Relaxed structures from a DFT study of interstitial Li in As2Se3 (C2/m)

They can include metastable forms and reference structures, such as a clean host or a free molecule. Learned potentials proposed many of the starting structures, and made any amorphous part.

A periodic cell (As20LiSe30, charge +1), relaxed in r2SCAN+rVV10:
51
Lattice="-0.8078 0 9.4708 6.8407 -9.333 0.0162 6.8407 9.333 0.0162" pbc="T T T"
Li 6.846 -3.734 0.062
Se 4.964 -5.609 0.328
Se 4.964 -1.853 0.327
Se 11.874 0.026 0.324
Se 5.031 1.845 0.308
Se 5.099 5.598 0.31
As 2.629 -1.864 1.337
As 9.545 0.022 1.332
As 2.701 1.848 1.314
As 9.679 -3.734 1.359
As 9.469 3.732 1.352
Se 7.076 -7.445 2.709
Se 7.073 -0.024 2.704
Se 7.047 3.719 2.735
Se 7.049 7.48 2.736
Se 7.064 -3.732 2.773
Se 3.397 -3.736 3.197
Se 10.325 -1.86 3.228
Se 3.418 -0.011 3.197
Se 10.261 1.879 3.218
Se 3.482 3.722 3.211
As 8.078 -5.615 4.08
As 8.08 -1.852 4.08
As 1.18 0.021 4.066
As 8.017 1.842 4.076
As 8.014 5.6 4.103
As 4.794 -5.609 5.433
As 4.797 -1.857 5.431
As 11.7 0.025 5.439
As 4.861 1.844 5.428
As 4.859 5.599 5.402
Se 9.476 -3.732 6.307
Se 2.55 -1.855 6.273
Se 9.46 -0.011 6.308
Se 2.616 1.879 6.288
Se 9.387 3.721 6.291
Se 5.801 -7.443 6.797
Se 5.807 -3.732 6.751
Se 5.801 -0.024 6.801
Se 5.827 3.72 6.773
Se 5.825 7.479 6.766
As 3.205 -3.737 8.141
As 3.403 3.728 8.147
As 10.248 -1.864 8.166
As 3.329 0.02 8.169
As 10.172 1.846 8.183
Se 7.908 -5.616 9.171
Se 7.913 -1.851 9.172
Se 1 0.021 9.177
Se 7.843 1.841 9.193
Se 7.777 5.597 9.198

A periodic cell (As20LiSe30, atomic moments summing to 0.6 μB), relaxed in r2SCAN+rVV10:
51
Lattice="-0.8078 0 9.4708 6.8407 -9.333 0.0162 6.8407 9.333 0.0162" pbc="T T T"
Se 5.012 -5.645 0.247
Se 5.147 -1.867 0.166
Se 5.012 1.914 0.249
Se 11.776 0.038 0.305
Se 4.936 5.563 0.287
As 2.717 1.898 1.227
As 9.558 3.702 1.241
As 2.846 -1.866 1.318
As 9.478 -3.652 1.377
As 9.478 -0.081 1.379
Li 12.144 -1.866 1.808
Se 6.907 -3.755 2.65
Se 6.906 0.021 2.651
Se 7.101 -7.5 2.794
Se 7.102 3.765 2.793
Se 7.399 7.465 2.885
Se 10.085 -1.865 3.109
Se 10.235 1.776 3.224
Se 3.395 3.821 3.205
Se 3.61 -3.786 3.284
Se 3.61 0.051 3.288
As 7.991 -5.571 4.065
As 7.344 -1.867 4.128
As 7.99 1.837 4.065
As 1.394 0.083 4.206
As 8.236 5.514 4.222
As 4.823 -1.867 5.21
As 4.804 -5.646 5.334
As 4.803 1.912 5.336
As 11.622 -0.019 5.432
As 4.784 5.617 5.419
Se 2.552 1.907 6.237
Se 9.365 -3.694 6.299
Se 9.363 -0.039 6.301
Se 9.394 3.692 6.253
Se 2.479 -1.866 6.366
Se 5.764 -7.51 6.745
Se 5.753 -3.748 6.662
Se 5.751 0.013 6.661
Se 5.765 3.776 6.749
Se 5.742 7.466 6.798
As 3.372 -3.684 8.083
As 10.085 -1.868 8.148
As 3.369 -0.052 8.082
As 10.07 1.9 8.105
As 3.232 3.695 8.089
Se 7.809 -5.719 9.125
Se 7.787 -1.868 9.139
Se 7.808 1.984 9.121
Se 1.061 -0.066 9.248
Se 7.904 5.663 9.265

A periodic cell (As20LiSe30, charge +1), relaxed in r2SCAN+rVV10:
51
Lattice="-0.8078 0 9.4708 6.8407 -9.333 0.0162 6.8407 9.333 0.0162" pbc="T T T"
Li 6.884 3.7 0.158
Se 5.046 -1.859 0.341
Se 5.114 -5.604 0.366
Se 11.905 -0.011 0.355
Se 5.007 1.841 0.354
Se 5.018 5.601 0.354
As 2.711 -1.852 1.344
As 9.537 -3.743 1.388
As 9.569 -0.014 1.365
As 2.678 1.869 1.372
As 9.714 3.744 1.43
Se 7.091 -7.47 2.737
Se 7.094 -3.734 2.731
Se 7.114 0.008 2.748
Se 7.095 7.443 2.748
Se 7.08 3.725 2.854
Se 3.49 -3.735 3.247
Se 3.448 0.002 3.229
Se 3.446 3.721 3.229
Se 10.296 -1.885 3.273
Se 10.342 1.86 3.285
As 8.054 -5.6 4.12
As 8.047 -1.872 4.103
As 1.207 -0.012 4.084
As 8.097 1.835 4.14
As 8.09 5.619 4.138
As 4.85 -5.607 5.438
As 4.835 5.606 5.446
As 4.891 -1.861 5.474
As 11.716 -0.021 5.473
As 4.845 1.845 5.46
Se 9.437 -3.742 6.342
Se 2.643 -1.882 6.325
Se 2.598 1.859 6.31
Se 9.476 -0.004 6.359
Se 9.466 3.729 6.352
Se 5.833 -7.473 6.817
Se 5.84 -3.74 6.827
Se 5.832 0.01 6.838
Se 5.843 3.73 6.766
Se 5.842 7.441 6.814
As 3.416 -3.742 8.187
As 10.226 -1.85 8.228
As 3.366 -0.022 8.212
As 10.257 1.858 8.199
As 3.251 3.733 8.153
Se 7.84 -5.596 9.217
Se 7.9 -1.858 9.237
Se 1.035 -0.017 9.209
Se 7.931 1.831 9.228
Se 7.923 5.594 9.225

A periodic cell (As20LiSe30, charge +1), relaxed in r2SCAN+rVV10 with forces of up to 0.23 eV/Å left:
51
Lattice="-0.8078 0 9.4708 6.8407 -9.333 0.0162 6.8407 9.333 0.0162" pbc="T T T"
Se 5.051 -5.606 0.287
Se 5.052 -1.856 0.286
Se 11.824 0.008 0.334
Se 4.982 1.861 0.316
Se 4.962 5.601 0.266
As 9.416 -3.73 1.213
As 2.742 -1.876 1.283
As 9.502 0.037 1.342
As 2.66 1.831 1.326
As 9.582 3.745 1.301
Se 7.049 -3.733 2.704
Se 7.152 3.761 2.747
Se 7.154 7.438 2.747
Se 7.046 -7.469 2.758
Se 7.043 0.003 2.758
Li 5.267 5.601 2.829
Se 3.547 -3.733 3.174
Se 10.244 -1.827 3.199
Se 3.434 0.017 3.217
Se 10.275 1.847 3.233
Se 3.403 3.694 3.184
As 8.019 -5.579 4.086
As 8.018 -1.888 4.084
As 1.212 0.027 4.109
As 8.05 1.839 4.122
As 8.197 5.599 4.135
As 4.852 -5.597 5.413
As 4.848 -1.869 5.415
As 11.656 -0.013 5.438
As 4.813 1.877 5.42
As 4.867 5.602 5.552
Se 9.434 -3.734 6.288
Se 2.606 -1.871 6.267
Se 9.411 0.012 6.297
Se 2.568 1.857 6.28
Se 9.451 3.735 6.285
Se 5.798 -7.485 6.769
Se 5.827 -3.733 6.77
Se 5.801 0.018 6.768
Se 5.806 3.719 6.848
Se 5.811 7.481 6.851
As 3.376 -3.733 8.144
As 10.141 -1.81 8.171
As 3.349 -0.008 8.163
As 10.19 1.873 8.182
As 3.299 3.676 8.157
Se 7.817 -5.625 9.163
Se 7.815 -1.845 9.161
Se 1.02 -0.036 9.163
Se 7.861 1.899 9.18
Se 7.89 5.599 9.185

A periodic cell (As20LiSe30, charge -1), relaxed in r2SCAN+rVV10 with forces of up to 0.16 eV/Å left:
51
Lattice="-0.8078 0 9.4708 6.8407 -9.333 0.0162 6.8407 9.333 0.0162" pbc="T T T"
Li 6.799 -3.684 0.14
Se 4.933 1.863 0.226
Se 4.963 5.59 0.226
Se 4.987 -5.636 0.256
Se 11.784 -0.092 0.324
Se 4.967 -1.74 0.392
As 2.647 -1.926 1.272
As 9.479 0.025 1.251
As 2.683 1.918 1.437
As 9.528 3.722 1.371
As 9.651 -3.89 1.518
Se 7.125 3.725 2.68
Se 7.05 -7.471 2.831
Se 7.028 0.008 2.76
Se 7.039 7.427 2.764
Se 7.013 -3.762 2.888
Se 3.691 3.706 2.959
Se 10.292 1.863 3.145
Se 3.464 -3.757 3.168
Se 10.272 -1.877 3.266
Se 3.408 -0.01 3.255
As 8.025 -1.857 4.131
As 1.166 -0.035 4.129
As 8.069 1.857 4.059
As 8.075 5.58 4.083
As 7.842 -5.648 4.385
As 5.479 -5.644 5.289
As 4.622 5.585 5.332
As 4.742 -1.889 5.374
As 11.651 0.005 5.418
As 4.624 1.849 5.361
Se 2.496 -1.932 6.228
Se 9.386 0.049 6.223
Se 9.236 -3.738 6.265
Se 2.389 1.846 6.27
Se 9.301 3.713 6.441
Se 5.852 -3.713 6.75
Se 5.695 0.009 6.679
Se 5.607 3.725 6.724
Se 5.7 7.424 6.695
Se 5.838 -7.509 6.837
As 3.139 -3.899 7.985
As 10.065 1.943 8.017
As 3.224 3.723 8.108
As 10.074 -1.847 8.251
As 3.24 -0.042 8.257
Se 7.755 -1.74 9.101
Se 0.949 -0.087 9.186
Se 7.81 1.875 9.211
Se 7.785 5.579 9.206
Se 7.777 -5.641 9.257

A periodic cell (As20LiSe30, charge -1), relaxed in r2SCAN+rVV10 with forces of up to 0.16 eV/Å left:
51
Lattice="-0.8078 0 9.4708 6.8407 -9.333 0.0162 6.8407 9.333 0.0162" pbc="T T T"
Se 4.995 -1.855 0.197
Se 4.957 1.866 0.205
Se 4.971 -5.508 0.287
Se 11.843 0.041 0.259
Se 4.99 5.456 0.393
As 9.509 3.709 1.24
As 9.507 -3.69 1.272
As 9.534 0.017 1.355
As 2.701 1.809 1.431
As 2.813 -1.72 1.472
Se 7.054 -3.695 2.748
Se 7.142 0.011 2.655
Se 7.054 3.735 2.738
Se 7.069 -7.473 2.794
Se 7.073 7.495 2.832
Se 3.706 0.021 2.939
Se 10.305 1.867 3.126
Se 3.469 -3.731 3.231
Se 10.318 -1.842 3.158
Se 3.412 3.74 3.234
As 8.077 1.887 4.036
As 8.011 -5.572 4.123
As 8.093 -1.847 4.067
As 8.065 5.599 4.114
As 1.018 0.038 4.331
As 4.657 -1.857 5.311
As 12.335 0.04 5.266
As 4.636 1.873 5.341
As 4.737 5.602 5.33
As 4.826 -5.608 5.377
Se 9.338 -3.67 6.215
Se 2.43 -1.868 6.219
Se 9.406 3.682 6.205
Se 2.407 1.886 6.254
Se 9.32 0.021 6.42
Se 5.729 -3.7 6.673
Se 5.631 0.013 6.705
Se 5.7 3.727 6.65
Se 5.903 7.419 6.668
Se 5.859 -7.436 6.805
As 9.97 -1.702 7.975
As 10.095 1.785 8.013
As 3.257 0 8.093
As 3.261 -3.749 8.21
As 3.259 3.764 8.251
Se 7.788 5.484 9.093
Se 7.804 -5.524 9.188
Se 7.801 -1.853 9.179
Se 0.962 0.016 9.234
Se 7.832 1.864 9.189
Li 5.953 7.425 9.32

A periodic cell (As20LiSe30, charge +1), relaxed in r2SCAN+rVV10 with forces of up to 0.12 eV/Å left:
51
Lattice="-0.8078 0 9.4708 6.8407 -9.333 0.0162 6.8407 9.333 0.0162" pbc="T T T"
Se 5.047 -5.586 0.323
Se 11.876 -0.011 0.342
Se 4.935 1.879 0.306
Se 4.982 -1.856 0.351
Se 4.958 5.603 0.354
As 2.531 1.87 1.213
As 9.564 0.021 1.336
As 9.576 3.721 1.33
As 9.479 -3.693 1.376
As 2.66 -1.893 1.353
Se 7.008 -7.467 2.727
Se 7.026 -3.722 2.801
Se 7.13 0.039 2.782
Se 7.137 3.71 2.771
Se 7.037 7.46 2.775
Li 5.189 1.875 2.878
Se 10.246 -1.886 3.249
Se 3.386 -0.042 3.22
Se 10.381 1.868 3.228
Se 3.381 3.783 3.213
Se 3.417 -3.709 3.253
As 7.994 -5.628 4.113
As 1.153 0.027 4.084
As 8.032 5.626 4.147
As 8.03 -1.886 4.158
As 8.19 1.872 4.162
As 4.825 -5.595 5.437
As 4.788 -1.856 5.435
As 4.798 5.596 5.447
As 11.673 -0.004 5.459
As 4.825 1.876 5.565
Se 9.392 -3.724 6.327
Se 2.554 -1.866 6.326
Se 9.434 0.012 6.325
Se 2.561 1.872 6.294
Se 9.433 3.732 6.334
Se 5.788 -7.466 6.806
Se 5.777 -3.707 6.79
Se 5.773 7.445 6.813
Se 5.764 -0.011 6.866
Se 5.764 3.76 6.877
As 3.337 -3.733 8.207
As 10.159 -1.857 8.23
As 3.28 -0.049 8.192
As 10.199 1.872 8.198
As 3.261 3.786 8.194
Se 7.77 -5.584 9.185
Se 7.828 -1.822 9.216
Se 0.941 -0.024 9.177
Se 7.87 1.878 9.225
Se 7.848 5.567 9.218

A periodic cell (As20LiSe30, charge -1), relaxed in r2SCAN+rVV10 with forces of up to 0.16 eV/Å left:
51
Lattice="-0.8078 0 9.4708 6.8407 -9.333 0.0162 6.8407 9.333 0.0162" pbc="T T T"
Se 5.103 5.616 0.207
Se 4.979 -5.595 0.277
Se 5.012 -1.89 0.323
Se 5.109 1.783 0.324
Se 11.873 0.07 0.368
As 2.819 1.84 1.236
As 9.673 -3.737 1.349
As 9.575 0.017 1.277
As 9.458 3.869 1.437
As 2.762 -1.961 1.473
Se 7.01 3.732 2.716
Se 7.009 7.513 2.745
Li 5.372 -5.434 2.849
Se 7.316 -3.756 2.837
Se 7.22 -7.405 2.859
Se 7.136 -0.014 2.889
Se 3.446 -3.754 3.075
Se 3.724 3.719 3.231
Se 10.457 -1.833 3.281
Se 3.48 -0.073 3.312
Se 10.307 1.889 3.271
As 8.368 -5.585 4.216
As 8.258 -1.815 4.249
As 1.236 -0.038 4.17
As 8.074 1.909 4.153
As 7.364 5.615 4.255
As 4.998 5.597 5.143
As 4.714 -1.886 5.436
As 11.637 0.016 5.379
As 4.831 1.841 5.369
As 4.767 -5.591 5.572
Se 9.38 0.004 6.247
Se 2.594 1.855 6.256
Se 2.49 -1.87 6.362
Se 9.351 3.745 6.363
Se 9.158 -3.751 6.564
Se 5.786 -0.06 6.739
Se 5.785 3.753 6.685
Se 5.757 7.469 6.691
Se 5.789 -7.473 6.795
Se 5.686 -3.711 6.89
As 3.329 3.831 8.026
As 10.142 -1.982 8.06
As 3.254 -3.711 8.175
As 3.36 -0.012 8.269
As 10.141 1.846 8.291
Se 1.05 0.094 9.188
Se 7.83 1.757 9.184
Se 7.928 -5.606 9.296
Se 7.891 -1.908 9.295
Se 7.783 5.624 9.268

A periodic cell (As20LiSe30, charge -1), relaxed in r2SCAN+rVV10 with forces of up to 0.17 eV/Å left:
51
Lattice="-0.8078 0 9.4708 6.8407 -9.333 0.0162 6.8407 9.333 0.0162" pbc="T T T"
Se 5.114 -1.866 0.14
Se 4.958 5.575 0.236
Se 5.019 -5.666 0.263
Se 11.796 0.027 0.255
Se 5.02 1.932 0.265
As 2.74 1.9 1.217
As 9.58 3.701 1.231
As 2.839 -1.866 1.305
As 9.506 -3.634 1.405
As 9.505 -0.102 1.408
Li 5.39 7.468 1.735
Se 6.94 -3.757 2.633
Se 6.936 0.022 2.635
Se 7.137 -7.503 2.842
Se 7.137 3.768 2.843
Se 7.412 7.465 2.938
Se 10.191 -1.866 3.061
Se 10.274 1.784 3.247
Se 3.434 3.814 3.228
Se 3.668 -3.789 3.251
Se 3.666 0.056 3.254
As 8.02 -5.548 4.075
As 8.018 1.815 4.075
As 7.231 -1.868 4.171
As 1.469 0.072 4.234
As 8.314 5.526 4.251
As 4.873 -1.869 5.066
As 4.816 -5.642 5.328
As 4.814 1.907 5.329
As 11.543 -0.012 5.437
As 4.709 5.612 5.415
Se 2.549 1.908 6.214
Se 9.391 3.693 6.228
Se 9.313 -3.715 6.325
Se 9.306 -0.02 6.327
Se 2.25 -1.868 6.509
Se 5.729 -3.727 6.634
Se 5.723 -0.01 6.632
Se 5.755 -7.515 6.736
Se 5.748 3.783 6.739
Se 5.65 7.465 6.808
As 3.309 -3.623 8
As 3.305 -0.113 7.998
As 10.063 -1.867 8.117
As 3.25 3.681 8.142
As 10.091 1.912 8.151
Se 7.813 -5.736 9.131
Se 7.816 2 9.128
Se 7.763 -1.869 9.2
Se 1.047 -0.047 9.275
Se 7.89 5.645 9.291

A periodic cell (As40LiSe60, charge +1), relaxed in r2SCAN+rVV10:
101
Lattice="-13.6814 0 -0.0324 -6.0329 9.333 -9.487 -6.0329 -9.333 -9.487" pbc="T T T"
Se -13.895 -0.006 -18.657
As -16.236 -0.009 -17.675
Se -11.838 -1.865 -16.253
Se -18.685 -0.007 -16.239
Se -11.832 1.869 -16.242
Se -15.442 -1.864 -15.806
Se -22.277 -0.001 -15.82
Se -15.453 1.875 -15.812
As -10.846 -3.732 -14.878
As -17.679 -1.87 -14.867
As -10.846 -0.003 -14.877
As -17.685 1.858 -14.866
As -10.816 3.715 -14.862
As -14.104 -3.732 -13.64
As -20.962 -1.848 -13.629
As -14.095 0.01 -13.628
As -20.932 1.871 -13.616
As -14.102 3.739 -13.626
Se -9.523 -5.603 -12.663
Se -16.33 -3.734 -12.685
Se -9.522 -1.864 -12.665
Se -16.327 -0.007 -12.681
Se -9.503 1.869 -12.673
Se -16.339 3.733 -12.688
Se -9.498 5.599 -12.668
Se -13.096 -5.603 -12.259
Se -19.922 -3.733 -12.292
Se -13.097 -1.863 -12.257
Se -19.947 0 -12.25
Se -13.096 1.876 -12.255
Se -13.102 5.601 -12.252
Se -19.941 3.734 -12.24
As -15.529 -5.611 -10.85
As -8.85 -3.736 -10.854
As -8.734 -7.503 -10.798
As -15.528 -1.86 -10.85
As -8.735 0.032 -10.799
As -15.544 1.878 -10.818
As -8.728 3.744 -10.792
As -15.551 5.599 -10.825
As -8.727 7.452 -10.792
Se -17.865 -5.638 -9.851
Se -17.865 -1.827 -9.85
Se -11.067 -7.474 -9.811
Se -11.103 -3.731 -9.823
Se -11.067 0.012 -9.811
Se -17.885 1.874 -9.836
Se -11.065 3.741 -9.815
Se -17.891 5.603 -9.837
Se -11.065 7.463 -9.816
Li -6.029 -3.732 -9.467
Se -14.681 -7.477 -9.196
Se -7.883 -5.636 -9.157
Se -14.644 -3.734 -9.182
Se -7.883 -1.829 -9.157
Se -14.68 0.01 -9.196
Se -7.862 1.871 -9.171
Se -14.682 3.739 -9.191
Se -7.857 5.599 -9.168
Se -14.682 7.46 -9.191
As -17.014 -7.497 -8.209
As -10.221 -5.603 -8.157
As -16.892 -3.729 -8.15
As -10.22 -1.855 -8.157
As -17.014 0.038 -8.21
As -10.202 1.881 -8.188
As -17.02 3.749 -8.213
As -10.197 5.603 -8.182
As -17.019 7.457 -8.213
Se -5.8 0.003 -6.755
Se -12.653 1.877 -6.753
Se -5.805 3.737 -6.766
Se -12.646 5.601 -6.754
Se -12.651 -5.602 -6.75
Se -5.828 -3.731 -6.705
Se -12.652 -1.861 -6.748
Se -16.225 -5.6 -6.341
Se -9.419 -3.73 -6.321
Se -16.224 -1.862 -6.343
Se -9.422 -0.003 -6.324
Se -16.245 1.872 -6.334
Se -9.409 3.736 -6.318
Se -16.249 5.602 -6.338
As -11.645 -3.733 -5.367
As -4.783 -1.846 -5.377
As -11.654 0.009 -5.378
As -4.814 1.871 -5.39
As -11.646 3.737 -5.381
As -14.9 -3.733 -4.128
As -8.069 -1.868 -4.139
As -14.899 -0.002 -4.128
As -8.06 1.859 -4.142
As -14.93 3.717 -4.14
Se -10.306 -1.867 -3.201
Se -3.468 -0.002 -3.185
Se -10.293 1.872 -3.195
Se -13.909 -1.868 -2.753
Se -7.062 -0.009 -2.767
Se -13.914 1.865 -2.763
As -9.512 -0.014 -1.331
Se -11.852 -0.003 -0.348

A periodic cell (As40LiSe60, charge -1), relaxed in r2SCAN+rVV10:
101
Lattice="-13.6814 0 -0.0324 -6.0329 9.333 -9.487 -6.0329 -9.333 -9.487" pbc="T T T"
Se -13.867 0.014 -18.62
As -16.188 0.067 -17.653
Se -11.816 -1.834 -16.159
Se -18.666 0.047 -16.214
Se -11.833 1.881 -16.181
Se -15.414 -1.832 -15.793
Se -15.406 1.898 -15.836
Se -22.254 0.044 -15.709
As -17.643 1.886 -14.887
As -10.812 -3.708 -14.799
As -17.646 -1.825 -14.837
As -10.804 0.023 -14.772
As -11.235 3.739 -14.652
As -13.618 3.729 -13.764
As -14.136 -3.708 -13.615
As -20.947 -1.855 -13.626
As -14.098 0.021 -13.612
As -20.97 1.863 -13.604
Se -16.382 -3.71 -12.728
Se -16.354 0.06 -12.745
Se -9.491 -5.589 -12.607
Se -9.497 -1.852 -12.641
Se -9.505 1.893 -12.606
Se -9.504 5.603 -12.614
Se -16.515 3.736 -12.517
Se -13.126 -5.585 -12.256
Se -19.93 -3.721 -12.259
Se -19.938 0.014 -12.252
Se -13.037 5.634 -12.284
Se -13.115 -1.841 -12.25
Se -13.076 1.87 -12.215
Se -19.998 3.742 -12.182
As -15.778 5.475 -10.992
As -15.666 1.96 -10.942
As -8.681 -7.429 -10.77
As -15.581 -5.576 -10.803
As -8.69 -3.738 -10.78
As -8.715 0.008 -10.751
As -8.672 3.738 -10.808
As -8.711 7.472 -10.789
As -15.581 -1.843 -10.734
Se -11.031 -7.442 -9.814
Se -11.034 -3.717 -9.817
Se -17.907 -1.802 -9.806
Se -11.051 0.002 -9.799
Se -11.063 3.728 -9.771
Se -11.041 7.511 -9.811
Se -17.881 -5.584 -9.716
Se -17.927 1.873 -9.736
Se -17.952 5.62 -9.726
Li -12.993 5.634 -9.486
Se -14.655 -7.429 -9.256
Se -7.811 -5.58 -9.162
Se -14.661 -3.723 -9.242
Se -14.701 -0.053 -9.181
Se -14.729 3.678 -9.183
Se -7.834 -1.854 -9.126
Se -7.858 1.871 -9.132
Se -7.818 5.613 -9.129
Se -14.688 7.627 -9.1
As -17.032 -0.019 -8.25
As -10.188 -5.578 -8.17
As -10.163 -1.881 -8.166
As -10.214 1.863 -8.175
As -17.038 7.515 -8.217
As -17.016 3.742 -8.114
As -10.093 5.607 -8.12
As -16.934 -7.318 -8.019
As -16.934 -3.835 -8.014
Se -12.593 -5.588 -6.811
Se -5.804 -3.721 -6.684
Se -12.647 -1.875 -6.742
Se -5.793 -0.016 -6.675
Se -12.637 1.868 -6.702
Se -5.795 3.743 -6.677
Se -12.655 5.625 -6.676
Se -16.074 -5.578 -6.457
Se -9.386 -3.735 -6.332
Se -9.405 0 -6.287
Se -16.235 1.882 -6.261
Se -9.382 3.744 -6.327
Se -16.223 5.611 -6.264
Se -16.209 -1.885 -6.229
As -11.626 -3.728 -5.402
As -11.645 0 -5.353
As -4.765 -1.863 -5.294
As -4.792 1.859 -5.321
As -11.588 3.729 -5.307
As -8.117 -1.848 -4.153
As -14.924 3.748 -4.154
As -14.938 -3.71 -4.127
As -14.915 0.017 -4.139
As -8.103 1.871 -4.128
Se -10.351 -1.904 -3.226
Se -10.354 1.871 -3.232
Se -3.459 0.004 -3.142
Se -13.913 -1.861 -2.764
Se -7.094 -0.001 -2.781
Se -13.896 1.881 -2.771
As -9.54 0.021 -1.247
Se -11.863 -0.032 -0.305

A periodic cell (As40LiSe60, atomic moments summing to 0.6 μB), relaxed in r2SCAN+rVV10:
101
Lattice="-13.6814 0 -0.0324 -6.0329 9.333 -9.487 -6.0329 -9.333 -9.487" pbc="T T T"
Se -13.872 0.001 -18.642
As -16.197 -0.013 -17.655
Se -11.808 -1.864 -16.209
Se -18.679 -0.002 -16.25
Se -11.833 1.871 -16.19
Se -15.438 -1.866 -15.823
Se -22.257 0.008 -15.789
Se -15.408 1.825 -15.781
As -17.683 -1.866 -14.89
As -17.654 1.835 -14.863
As -10.808 -3.734 -14.827
As -10.807 0.004 -14.828
As -10.839 3.735 -14.831
As -20.964 -1.867 -13.653
As -14.056 -3.731 -13.553
As -14.057 -0.003 -13.553
As -20.949 1.88 -13.64
As -14.053 3.703 -13.601
Se -9.499 -5.606 -12.659
Se -16.318 -3.711 -12.656
Se -16.318 -0.024 -12.658
Se -9.499 1.873 -12.66
Se -16.31 3.695 -12.682
Se -9.491 -1.867 -12.641
Se -9.514 5.618 -12.632
Se -19.941 -3.747 -12.278
Se -19.942 0.011 -12.278
Se -19.942 3.752 -12.268
Se -13.075 -5.578 -12.186
Se -13.067 -1.867 -12.183
Se -13.073 1.843 -12.186
Se -13.087 5.589 -12.24
As -8.713 -7.492 -10.805
As -15.616 -5.657 -10.814
As -8.66 -3.741 -10.786
As -15.581 -1.873 -10.816
As -8.661 0.004 -10.785
As -15.618 1.916 -10.816
As -8.713 3.752 -10.806
As -15.561 5.649 -10.828
As -8.711 7.464 -10.799
Se -11.037 -7.42 -9.781
Se -17.912 -5.645 -9.842
Se -17.887 -1.868 -9.809
Se -17.913 1.912 -9.842
Se -11.038 3.686 -9.78
Se -17.898 5.617 -9.795
Se -11.048 7.466 -9.812
Se -10.992 -3.691 -9.716
Se -10.993 -0.043 -9.716
Se -14.701 -7.464 -9.177
Se -7.8 -5.613 -9.175
Se -14.689 -3.786 -9.178
Se -7.721 -1.866 -9.223
Se -14.692 0.056 -9.176
Se -7.801 1.88 -9.176
Se -14.702 3.731 -9.18
Se -7.841 5.598 -9.155
Se -14.677 7.466 -9.203
As -17.039 -7.455 -8.223
As -10.122 -5.62 -8.161
As -10.123 1.889 -8.161
As -17.038 3.728 -8.223
As -10.165 5.616 -8.17
As -17.028 7.469 -8.168
As -17.021 -3.668 -8.102
As -10.034 -1.866 -8.143
As -17.019 -0.059 -8.104
Li -14.365 -1.867 -7.696
Se -5.883 -3.752 -6.771
Se -5.884 0.02 -6.77
Se -12.646 5.603 -6.764
Se -12.565 -5.587 -6.675
Se -12.566 1.855 -6.678
Se -5.804 3.732 -6.7
Se -12.317 -1.866 -6.55
Se -16.258 -5.576 -6.304
Se -16.348 -1.865 -6.344
Se -16.261 1.844 -6.303
Se -9.378 3.775 -6.293
Se -16.227 5.593 -6.303
Se -9.245 -3.775 -6.206
Se -9.247 0.04 -6.205
As -11.624 3.765 -5.378
As -5.401 -1.866 -5.277
As -4.809 1.868 -5.343
As -11.441 -3.81 -5.208
As -11.446 0.075 -5.212
As -7.943 -1.868 -4.201
As -14.916 3.719 -4.151
As -14.935 -3.725 -4.136
As -14.937 -0.007 -4.135
As -8.024 1.893 -4.114
Se -10.28 1.903 -3.191
Se -10.372 -1.866 -3.12
Se -3.483 -0.018 -3.144
Se -13.918 -1.867 -2.77
Se -7.055 0.009 -2.752
Se -13.909 1.846 -2.781
As -9.529 -0.051 -1.34
Se -11.865 -0.014 -0.307

A periodic cell (As40LiSe60, charge +1), relaxed in r2SCAN+rVV10:
101
Lattice="-13.6814 0 -0.0324 -6.0329 9.333 -9.487 -6.0329 -9.333 -9.487" pbc="T T T"
Se -13.869 -0.006 -18.662
As -16.206 -0.032 -17.675
Se -18.674 -0.004 -16.265
Se -11.844 -1.875 -16.24
Se -11.847 1.861 -16.236
Se -15.443 -1.875 -15.805
Se -22.301 0 -15.83
Se -15.422 1.856 -15.811
As -10.841 -3.736 -14.871
As -17.689 -1.872 -14.905
As -10.848 -0.008 -14.867
As -17.655 1.842 -14.886
As -10.845 3.735 -14.86
As -14.114 -3.717 -13.592
As -20.929 -1.86 -13.621
As -14.083 0.001 -13.581
As -20.937 1.867 -13.617
As -14.081 3.728 -13.576
Se -9.475 -5.6 -12.658
Se -16.35 -3.727 -12.672
Se -9.476 -1.87 -12.655
Se -16.329 0.003 -12.678
Se -9.49 1.869 -12.66
Se -16.323 3.733 -12.673
Se -9.488 5.601 -12.659
Se -13.086 -5.603 -12.259
Se -19.932 -3.73 -12.252
Se -13.099 -1.866 -12.218
Se -19.933 0.007 -12.248
Se -13.089 1.862 -12.204
Se -19.935 3.73 -12.244
Se -13.089 5.6 -12.203
As -15.681 -5.604 -10.863
As -8.682 -7.481 -10.823
As -8.681 -3.726 -10.826
As -15.569 -1.835 -10.813
As -8.705 0.01 -10.796
As -15.561 1.873 -10.801
As -8.709 3.73 -10.798
As -15.562 5.585 -10.8
As -8.703 7.45 -10.794
Se -11.02 -7.508 -9.825
Se -17.943 -5.605 -9.827
Se -11.018 -3.705 -9.819
Se -17.904 -1.864 -9.824
Se -11.051 0.001 -9.816
Se -17.904 1.867 -9.83
Se -11.054 3.73 -9.817
Se -17.904 5.591 -9.829
Se -11.047 7.459 -9.814
Li -12.862 -5.611 -9.435
Se -14.724 -7.498 -9.18
Se -7.798 -5.595 -9.169
Se -14.722 -3.703 -9.178
Se -7.838 -1.855 -9.177
Se -14.693 0.005 -9.183
Se -7.838 1.873 -9.171
Se -14.69 3.734 -9.18
Se -7.837 5.595 -9.169
Se -14.694 7.464 -9.184
As -17.063 -7.473 -8.177
As -17.061 -3.725 -8.177
As -10.173 -1.826 -8.188
As -17.037 0.013 -8.204
As -10.18 1.879 -8.197
As -17.035 3.735 -8.202
As -10.179 5.591 -8.196
As -17.038 7.456 -8.203
As -10.049 -5.593 -8.131
Se -12.642 -1.863 -6.781
Se -5.811 0.009 -6.753
Se -12.652 1.864 -6.795
Se -5.809 3.732 -6.756
Se -12.651 5.601 -6.795
Se -12.664 -5.6 -6.713
Se -5.813 -3.726 -6.749
Se -16.27 -5.604 -6.341
Se -9.392 -3.729 -6.325
Se -16.266 -1.873 -6.345
Se -9.41 0.003 -6.321
Se -16.254 1.864 -6.34
Se -9.418 3.729 -6.326
Se -16.255 5.596 -6.34
As -11.626 -3.704 -5.399
As -4.814 -1.855 -5.381
As -11.656 0.009 -5.42
As -4.807 1.873 -5.384
As -11.659 3.734 -5.423
As -14.903 -3.742 -4.129
As -8.048 -1.875 -4.09
As -14.895 -0.015 -4.133
As -8.078 1.841 -4.105
As -14.901 3.728 -4.141
Se -10.297 -1.871 -3.194
Se -3.441 0.005 -3.165
Se -10.315 1.86 -3.188
Se -13.897 -1.878 -2.761
Se -13.897 1.858 -2.765
Se -7.065 -0.005 -2.727
As -9.539 -0.04 -1.329
Se -11.873 -0.013 -0.338
